First-principles data

## YV2Ga2 (space group I4/mmm)
LDA results
average volume per atom: 16.5 Å³/atom

## Pt5Ga (space group P-62m)
GGA-PBEsol results
average volume per atom: 14.9 Å³/atom

## potassium niobate (space group P4mm)
r²SCAN+rVV10 results
average volume per atom: 12.8 Å³/atom
experimental value: volume = 12.98 Å³/atom (diffraction)

## Ni2AuSn2 (space group P3m1), at 6 GPa
BLYP results
average volume per atom: 17.9 Å³/atom

## rock-salt hafnium nitride, -0.8% [111] uniaxial strain
r²SCAN+SOC results
average volume per atom: 11.5 Å³/atom
experimental value: unstrained HfN (Fm-3m): volume = 11.53 Å³/atom (diffraction)

## La2CN2O2 (space group P-3m1)
LDA results
average volume per atom: 15.8 Å³/atom

## MgTiO3 (space group R32)
PBEsol+U results
average volume per atom: 10.9 Å³/atom
experimental value: MgTiO3 (R-3): volume = 10.25 Å³/atom (diffraction)

## Ti4AsSiN2 (space group P-6m2)
PET-OMat-S (machine-learned potential) results
average volume per atom: 12.7 Å³/atom

## TiTaC (space group R3m)
r²SCAN results
average volume per atom: 13.5 Å³/atom

## Ti4GaC2Se (space group P-6m2)
HSE12 results
average volume per atom: 13.3 Å³/atom

## HfZr4TaN6 (space group P3m1)
LDA results
average volume per atom: 11.3 Å³/atom

## SnIrF6 (space group R-3)
GGA-PBEsol results
remark: doubtful
average volume per atom: 15.0 Å³/atom

## CdFe2SiP (space group I4mm)
r²SCAN-L results
average volume per atom: 13.7 Å³/atom

## Cu2ZnSnS4 (space group I-4)
r²SCAN results
average volume per atom: 19.8 Å³/atom
experimental value: volume = 20.02 Å³/atom (293 K, diffraction)

## Ir2CuZn5 (space group I4/mmm)
SG4 results
average volume per atom: 13.2 Å³/atom

## indium antimonide
r²SCAN results
average volume per atom: 35.2 Å³/atom
experimental value: volume = 33.85 Å³/atom (diffraction)

## CuBiOTe (space group P4/nmm), -0.75% [100] uniaxial strain
HSE results
average volume per atom: 19.4 Å³/atom

## TiAlO3 (space group R-3), biaxially strained by +1% in the (0001) plane
r²SCAN results
average volume per atom: 9.6 Å³/atom

## trigonal barium disilicide, biaxially strained by +1.5% in the (10-10) plane
r²SCAN results
average volume per atom: 26.1 Å³/atom
experimental value: unstrained BaSi2 (P-3m1): volume = 25.20 Å³/atom (diffraction)

## Ca2Na2SeTeF2 (space group P4mm)
HSE results
average volume per atom: 21.1 Å³/atom

## BiSeO (space group I4/mmm)
SevenNet-0 (machine-learned potential) results
average volume per atom: 21.0 Å³/atom

## Y2PTe (space group R-3m)
r²SCAN-L results
average volume per atom: 25.7 Å³/atom

## Cd2Zn3S4Se (space group Imm2)
rev-vdW-DF2 results
average volume per atom: 22.9 Å³/atom

## strontium metavanadate (space group C2/m)
GGA-PBEsol results
average volume per atom: 16.3 Å³/atom
experimental value: SrV2O6 (Pnma): volume = 12.49 Å³/atom (diffraction)

## BaLaAu2Zn2 (space group P-3m1)
r²SCAN results
average volume per atom: 25.7 Å³/atom

## NbAgCu4 (space group F-43m)
GGA-PBEsol results
average volume per atom: 13.1 Å³/atom

## Cu2TeBr6 (space group R-3), -2.4% [1-100] uniaxial strain
rVV10 results
average volume per atom: 28.3 Å³/atom

## Mg5Au (space group P4/mmm)
MS-B86bl results
average volume per atom: 21.7 Å³/atom

## ZrV5Ga2N2 (space group Amm2)
PET-OMat-S (machine-learned potential) results
average volume per atom: 12.8 Å³/atom

## V4NiPd (space group Cmmm), biaxially strained by -1.5% in the (001) plane
HSE results
average volume per atom: 12.7 Å³/atom

## WAlO4 (space group C2/m), -2% biaxial strain in the (001) plane
HSE results
average volume per atom: 9.6 Å³/atom
experimental value: unstrained WAlO4 (C2/m): volume = 9.78 Å³/atom (diffraction)

## In4AsPSb2 (space group Cm)
GGA-PBEsol results
average volume per atom: 30.5 Å³/atom